According to r2SCAN+U, FeZrBr$_{6}$ in C2/c, #15 has a V/N of 31.7 Å^3/atom.
At the r²SCAN level, VB4N4 in P63/mmc shows a V/N of 6.6 Å^3/atom.
According to r2SCAN+U, NaLiMnO$_{3}$ in C2/m, #12 has a V/N of 9.3 Å^3/atom.
At the PBEsol level, NaMnO2 in Cmc21 shows a V/N of 10.8 Å^3/atom. When NaMnO2 (C2/m) is measured, the volume is 10.70 Å³/atom (diffraction).
According to r2SCAN+U, RbMnO(TeO3) in C2/m has a V/N of 17.1 Å^3/atom.
According to r2SCAN+rVV10, CaGa$_{2}$O$_{4}$ in P2$_{1}$/m, #11 has a V/N of 11.6 Å^3/atom. In the lab, CaGa2O4 (P21/c) shows a volume of 13.29 Å³/atom (diffraction).
According to r²SCAN, TlSc(SeO$_{4}$)$_{2}$ in P-3m1, #164 has a V/N of 17.2 Å^3/atom.
At the PBE level, V$_{2}$OsB$_{2}$ in P4/mbm, #127 shows a V/N of 10.2 Å^3/atom.
At the r²SCAN level, Y$_{2}$MnFeO$_{6}$ in P2$_{1}$/c, #14 shows a V/N of 11.2 Å^3/atom.
According to r²SCAN, CuCr$_{2}$Se$_{2}$SCl in P3m1, #156 has a V/N of 19.7 Å^3/atom.
According to r²SCAN, PdP$_{3}$ in Im-3, #204 has a V/N of 17.1 Å^3/atom.
At the r²SCAN level, Cs$_{2}$GdInO$_{4}$ in P2$_{1}$, #4 shows a V/N of 22.8 Å^3/atom.
At the PBE level, Lu3AlO6 in P21/c shows a V/N of 11.8 Å^3/atom.
According to r2SCANh, Na3O(N3) in R-3m has a V/N of 14.0 Å^3/atom.
According to r²SCAN, CsPbBr3 in Cmcm has a V/N of 38.9 Å^3/atom. In the lab, CsPbBr3 (Pnma) shows a volume of 39.66 Å³/atom (293 K, diffraction).
According to r²SCAN, NaAlH$_{4}$ in I4$_{1}$/a, #88 has a V/N of 11.3 Å^3/atom. Measurements on it find a volume of 11.92 Å³/atom (diffraction).